First-principles data

Formula & Symmetry & experiment & Theory & Cell volume per atom [A^3/atom] \\
\hline
Mo2Nb3Si4V & Amm2, orthorhombic & - & PET-MAD-S 1.6 (machine-learned potential) & 14.9 \\
C3Hf2Mo2 & C2/m, monoclinic & - & PET-MAD-S 1.6 (machine-learned potential) & 12.7 \\
AuGaTe2 & I-42d & - & r2SCAN meta-GGA & 30.0 \\
CuInTe2 & I-42d & volume 29.33 Å³/atom (diffraction) & optPBE-vdW & 31.8 \\
HfTiGa4Al6 & I-42m & - & HSE06 hybrid DFT & 17.5 \\
AlHf2NZr & Cmc21, orthorhombic & - & PET-OMAD-S (machine-learned potential) & 16.6 \\
AlAs4GaIn2O2Rb4 & P1, triclinic & - & DFT (PBEsol) & 25.5 \\
YCoSi & P4/nmm & - & r2SCAN meta-GGA & 17.5 \\
CdHg2Se3 & Cmc21 & - & mBEEF & 29.5 \\
Al8AsBi2P5 & Pm, monoclinic & - & DFT (PBEsol) & 23.1 \\
Ba2CaFe2O9Ru & P-3m1, trigonal & - & DFT (PBEsol) & 11.7 \\
Au4Ag4GaSn & C2 & - & HSEsol & 17.3 \\